Simulation summary

SnSi₂ (#164), with the lattice vectors of GeSi₂ by revPBE → calculated energy gap 0.00 eV
Ba₂SrTi₃O₉ (#65), [100] axis strained uniaxially by -2.4% by rigid-ion Morse (force field) → atomic volume 12.4 Å³/atom
MgCdZn2Si2O8 (C2), -1% biaxial strain in the (010) plane by MACE-MPA-0 (machine-learned potential) → total energy per atom referenced to zero strain 0.713 meV/atom, half-trace of the in-plane stress tensor (compression negative) -0.929 GPa
VCoSi (#62), -1% equibiaxial strain in (001) by PBE → distance from Co to its farthest first-shell neighbor 2.275 angstrom, (001) out-of-plane strain 0.772 %
tetragonal barium titanate (#99), biaxially strained by -3.6% in the (001) plane, cell otherwise fixed by PBE → wavenumber of the lowest-lying optical phonon at the Brillouin zone centre (negative if imaginary) 178.3 cm-1, average electronic part of the relative permittivity 5.856, directionally averaged long-wavelength refractive index 2.420, extraordinary minus ordinary refractive index -0.212; vs experiment: unstrained BaTiO3 (P4mm): electronic permittivity 5.8 (from n squared), refractive index 2.365 (at 546 nm); unstrained BaTiO3 (tetragonal, P4mm): size of the birefringence 0.055 (single crystal, at 589 nm, 298 K)
TlGeI₃ (#63) by r2SCAN → hole effective mass (harmonic mean over directions) 0.442 m0
W₂MoO₉ (#123) by LDA (remark: doubtful) → DOS within ~0.4 eV of EF 0.123 states/eV per atom
TiSSe, sheet by PBEsol → average in-plane Young's modulus of the sheet 75.55 N/m
PtSi (platinum silicide) (#225) by LDA → DOS within ~0.2 eV of EF 0.431 states/eV per atom, ⟨vF⟩ 9.199 10⁵ m/s
Fe₆PtCu (#123) by PBEsol → net magnetization 1.86 μB per atom
cuprostibite (dicopper antimonide) by r2SCAN → atomic volume 16.1 Å³/atom; vs experiment: volume 16.28 Å³/atom (diffraction)
NbMoSe₂Te₂ (#6) by revTPSS → DOS within ~0.4 eV of EF 0.418 states/eV per atom
CsCl-type TaRu by vdW-DF-cx → atomic volume 15.6 Å³/atom; vs experiment: volume 16.19 Å³/atom (diffraction)
SnC₃Si (#160), 4 GPa by LDA → lattice constant a 3.166 angstrom, unit-cell edge length c 38.96 angstrom, crystallographic density Dx 5.386 g cm⁻³, average distance from each atom to its closest neighbor 1.839 angstrom, smallest first-neighbour distance of silicon 1.818 angstrom, distance from Si to its farthest first-shell neighbor 1.935 angstrom
ordered PbZr₀.₅Ti₀.₅O₃ (#123) by HSE06 → calculated Eg (direct) 3.349 eV
CrTiCN (#47), strained +1.5% in shear between [010] and [001] by PBEsol → net magnetization 0.00 μB per atom
LaGaAs (#119), -1% equibiaxial strain in (100) by PBEsol → unit-cell edge length c 16.07 angstrom, crystallographic density Dx 6.877 g cm⁻³, average distance from each atom to its closest neighbor 2.705 angstrom, smallest first-neighbour distance of arsenic 2.453 angstrom, distance from As to its farthest first-shell neighbor 2.456 angstrom, (100) out-of-plane strain 1.429 %
HfSiO₄ (hafnium silicate) (#65) by PBEsol → ΔEf -3.06 eV per atom; vs experiment: HfSiO4 (hafnon (zircon structure), I41/amd): formation enthalpy -2050.6 kJ/mol (298 K, drop solution calorimetry)
YTaO₄ (yttrium tantalate) (#36), 10 GPa by LDA+U → calculated energy gap 3.52 eV; vs experiment: YTaO4 (phase not stated) at ambient pressure: optical gap 5.0 eV (luminescence excitation spectrum)
B20 osmium monosilicide by r2SCAN → calculated Eg (direct) 0.685 eV; vs experiment: band gap 0.34 eV (direct)
AuCu₇O₄ (#10) by WC → atomic volume 13.0 Å³/atom
HgZn₂SSe₂ (#44) by MACE-MPA-0 (machine-learned potential) → wavenumber of the lowest-lying optical phonon at the Brillouin zone centre (negative if imaginary) 30.52 cm-1
ordered AlAs₀.₇₅Sb₀.₂₅ (#8) by SevenNet-0+D3(BJ) (machine-learned potential) → bulk modulus K 67 GPa
CsScCl₄ (#137), +2% equibiaxial strain in (001) by PET-MAD-S 1.6 (machine-learned potential) → total energy per atom referenced to zero strain 1.619 meV/atom, half-trace of the in-plane stress tensor (compression negative) 0.312 GPa
ordered SrZr₀.₅Ti₀.₅O₃ (#123), 3 GPa by rigid-ion Morse (force field) → atomic volume 13.0 Å³/atom
ordered W₀.₂₅Mo₀.₇₅O₃ (#6), -1.2% equibiaxial strain in (001) by rVV10 (remark: doubtful) → unit-cell edge length c 14.43 angstrom, (001) out-of-plane strain 1.949 %
Cs₂LiGaH₄F₂ (#12) by PBE+D4 → electron band mass 0.60 m0
CaMg₂PBi (#156), +1.2% equibiaxial strain in (11-20) by LAK → hole effective mass (harmonic mean over directions) 0.218 m0, total energy per atom referenced to zero strain 2.138 meV/atom, half-trace of the in-plane stress tensor (compression negative) 1.052 GPa
HfW3C4 (P-43m) by LAK → DOS within ~0.2 eV of EF 0.447 states/eV per atom
CdSn₅O₆ (#8), [100] axis strained uniaxially by +1.5% by HSE06+D3(BJ) → calculated Eg (direct) 1.937 eV
Si4GeC2Sn (Pm), +4.5% biaxial strain in the (100) plane by r2SCAN+SOC → DOS within ~0.2 eV of EF 0.201 states/eV per atom
rock-salt potassium fluoride by r2SCAN → electron band mass 0.55 m0